{"compound": "NiVO3", "space_group": "C2", "method": "r2SCAN+U", "average volume per atom [Å³/atom]": 9.8}
{"compound": "lutetium zinc hafnium oxide (Lu₂ZnHfO₆)", "space_group": "P2₁/c", "method": "r2SCANh", "average volume per atom [Å³/atom]": 11.9}
{"compound": "rubidium gallium molybdenum oxide (RbGaMo₂O₈)", "space_group": "P3̄", "method": "r2SCAN meta-GGA", "average volume per atom [Å³/atom]": 16.6}
{"compound": "spinel AlV₂O₄", "space_group": "Fd3̄m", "method": "GGA-PBE", "average volume per atom [Å³/atom]": 10.1, "lab value": "volume 9.82 Å³/atom (diffraction)"}
{"compound": "scandium osmium chloride (Sc₃OsCl₃)", "space_group": "P2₁/m", "method": "r2SCAN meta-GGA", "average volume per atom [Å³/atom]": 22.8}
{"compound": "PrSn intermetallic", "space_group": "Pm3̄m", "method": "GGA-PBE", "average volume per atom [Å³/atom]": 30.2}
{"compound": "chromium sulfide chloride", "space_group": "Pmma", "method": "r2SCAN+rVV10", "average volume per atom [Å³/atom]": 19.3}
{"compound": "ordered Cs₀.₅Rb₁.₅S", "space_group": "P2₁/m", "method": "r2SCAN+rVV10", "average volume per atom [Å³/atom]": 35.2}
{"compound": "Cs₄PbSnBi₄ intermetallic", "space_group": "I222", "method": "HSE06 hybrid DFT", "average volume per atom [Å³/atom]": 51.5}
{"compound": "barium neodymium manganese oxide (BaNdMn₂O₅)", "space_group": "P4/mmm", "method": "r2SCAN meta-GGA", "average volume per atom [Å³/atom]": 13.3}
{"compound": "zircon-type thorium orthosilicate", "method": "GGA-PBE", "average volume per atom [Å³/atom]": 13.7, "lab value": "volume 13.45 Å³/atom (diffraction)"}
{"compound": "ordered Rb₀.₅Li₀.₅Cl", "space_group": "Cmcm", "method": "r2SCAN meta-GGA", "average volume per atom [Å³/atom]": 26.8}